First-principles data

r2SCAN gives Li2AgPSe4 (space group I-42m) a volume of 23.2 Å³/atom. PET-OMat-S (machine-learned potential) predicts that Ba2SrAl2As4 (space group C2/m) has a volume of 28.9 Å³/atom. PBEsol gives Sc5Ru4Ga (space group P4/mmm) a volume of 16.4 Å³/atom. HSE06 gives LuOF (space group R-3m) a volume of 12.5 Å³/atom. OFR2 gives BeZn3SeS3 (space group R3m) a volume of 18.7 Å³/atom. PET-MAD-S 1.6 (machine-learned potential) gives LiTlZnSe2 (space group C2/m) a volume of 24.1 Å³/atom. PET-MAD-S 1.6 (machine-learned potential) predicts that AgCuAlGaSe4 (space group Pm) has a volume of 23.2 Å³/atom. PBEsol predicts that CaBiO3 (space group P2_1/c) has a volume of 14.3 Å³/atom. optPBE-vdW gives Hg8SeS3Te4 (space group C2) a volume of 32.6 Å³/atom. PET-OMAD-S (machine-learned potential) predicts that RbO2 (space group C2/c) has a volume of 18.6 Å³/atom. As measured, RbO2 (I4/mmm) has a volume of 21.23 Å³/atom (diffraction). PBEsol gives In3AlN3P (space group Cm) a volume of 16.1 Å³/atom. r2SCAN predicts that Pd3S (space group Cmcm) has a volume of 15.8 Å³/atom. PBEsol gives ZrCuSn (space group Pnma) a volume of 18.2 Å³/atom. HSEsol gives LiGaS2 (space group I-42d) a volume of 19.5 Å³/atom. When LiGaS2 (Pna21) is measured, the volume is 20.01 Å³/atom (diffraction). HSE06 gives RbBaBr3 (space group Pmmn) a volume of 41.3 Å³/atom. PBEsol predicts that K2B4BiPO12 (space group P-1) has a volume of 11.9 Å³/atom. r2SCAN predicts that CaMgLa4Se3S3 (space group P2/m) has a volume of 25.5 Å³/atom. r2SCAN gives Sc4TiIr5 (space group P4/mmm) a volume of 16.3 Å³/atom. WC gives ScSH (space group P-6m2) a volume of 12.1 Å³/atom. SevenNet-l3i5 (machine-learned potential) predicts that In6Al2PtO8 (space group Fm-3m) has a volume of 15.1 Å³/atom. MACE-MPA-0 (machine-learned potential) predicts that V3CoNi2Si3 (space group P3m1) has a volume of 13.8 Å³/atom. MACE-MPA-0 (machine-learned potential) gives ScCo2Ga3 (space group Cmcm) a volume of 14.8 Å³/atom. r2SCAN predicts that Hf2ZnC (space group R-3m) has a volume of 16.0 Å³/atom. PBEsol gives TiPt3Si6 (space group P3m1) a volume of 15.9 Å³/atom. r2SCAN predicts that Mg4S3Te (space group P-4m2) has a volume of 25.0 Å³/atom. PET-OMat-S (machine-learned potential) predicts that Ti5MoMn6 (space group Immm) has a volume of 13.2 Å³/atom. HSE06 gives AgAlSTe (space group I2_12_12_1) (remark: doubtful: two programs disagree under PBEsol) a volume of 25.8 Å³/atom. PBEsol gives WMoGe2Si2 (space group P4/mmm) a volume of 14.1 Å³/atom. rVV10 predicts that Mg2MnI6 (space group P-31m) has a volume of 34.3 Å³/atom. r2SCAN gives Pt2GeSn (space group Pmmn) a volume of 18.7 Å³/atom. HSE06 predicts that SrCaIn2Al2Te5Se3 (space group P1) has a volume of 32.3 Å³/atom. EAM (force field) predicts that Zr4Ti4CuAg3 (space group I4mm) (remark: doubtful: it relaxed to a cell whose proportions differ from the given one's by over 8%) has a volume of 18.8 Å³/atom.